First-principles data

crystal  symmetry  case  measured  functional  remark  result
InAlN2  R-3m  +2% biaxial strain in the (0001) plane  -  DFT (PBEsol)  -  bulk modulus 186 GPa
AlBaSi  P-6m2, hexagonal  -  -  RPBE  -  density of states within about 0.2 eV of the Fermi level 0.549 states/eV per atom; mean Fermi velocity 4.245 10⁵ m/s
NiSbS  P213  -  a = 5.933 Å, density = 6.65 g/cm³ (ullmannite)  DFT (PBEsol)  -  lattice constant a 5.857 Å; density 7.025 g/cm³; mean distance to the nearest neighbour 2.398 Å
NbVHfN3  I4mm, tetragonal  -  -  PET-MAD-S 1.6 (machine-learned potential)  -  formation energy -1.4 eV per atom
CaTa2O6  P-31m  -  CaTa2O6 (Pnma): volume = 12.41 Å³/atom (diffraction)  DFT (PBEsol)  -  volume 13 Å³ per atom
Al3Cu  P4/mmm, tetragonal  -  -  DFT (r2SCAN)  -  density of states within about 0.2 eV of the Fermi level 0.279 states/eV per atom; mean Fermi velocity 11.51 10⁵ m/s
Be4Te3S  P-43m  -  -  AM05  doubtful: it includes the strain energy of another functional's geometry  energy of mixing from BeTe and BeS in the F-43m structure 66.17 meV/atom
WAlCAs  P3m1, trigonal  -  -  DFT (PBE)  -  density of states within about 0.2 eV of the Fermi level 0.559 states/eV per atom; mean Fermi velocity 6.351 10⁵ m/s